Simulation summary

When SnSi2O6 (C2, no. 5) is calculated with vdW-DF, the formation energy is -2.22 eV atom⁻¹. When a Sb_W center in WMoS4 (P-6m2, no. 187) (1 in 4) is calculated with PBE+D3(BJ), the theoretical largest eigenvalue gap in the neighborhood of the Fermi level is 0.375 eV and the theoretical ε(lowest unoccupied) − ε(highest occupied) is 0.000 eV. Experimentally, undoped WMoS4 (alloy, P63/mmc) has a band gap of 1.4 eV (photoluminescence at ambient conditions). We ran HSE06 hybrid DFT on the (001) surface of NaI (Fm-3m) (12.8 Å film) and found that its theoretical minimum direct band gap is 4.779 eV. In the lab, bulk NaI (Fm-3m) shows a band gap of 5.8 eV. When the (001) surface plane of theta-alumina (10.9 Å film) is calculated with DFT (PBEsol), the surface energy σ is 1.68 J/m^2. As measured, Al2O3 (phase not stated) has a mean surface energy of 0.905 J/m² (face). We ran MACE-MPA-0+D3(BJ) (machine-learned potential) on Hg4ZnTe5 (I-4m2) and found that its lowest Γ-point phonon frequency excluding acoustic modes (imaginary reported as negative) is 18.00 cm^-1. When the (100) surface plane of Ga5P2As2Sb (Imm2, no. 44) (8.0 Å film) is calculated with HSE06+D3(BJ)-ATM, the electron affinity χ is 3.80 eV. We ran DFT (PBEsol) on the (10-10) surface plane of NiAl (nickel monoaluminide) (R-3m, no. 166) (5.5 Å film) and found that its mean nearest-neighbor separation is 2.391 Å, its geometric slab thickness excluding atomic radii is 4.738 Å and its shortest interatomic distance is 2.340 Å. We ran PBE+D3(BJ) on TaNbW2Se7Te (Cm, no. 8) and found that its formation energy is -0.62 eV atom⁻¹.